DFT results

When W2Ti [I4/mmm, no. 139] is calculated with PBEsol with the coupling to phonons, the linear specific heat coefficient is 10.77 mJ/(mol K²). We ran r2SCAN on HgAs2O6 [P63/mcm, no. 193] and found that its average volume per atom is 11.5 Å^3/atom. Measurements on HgAs2O6 (P-31m) find a volume of 11.28 Å³/atom (293 K, diffraction).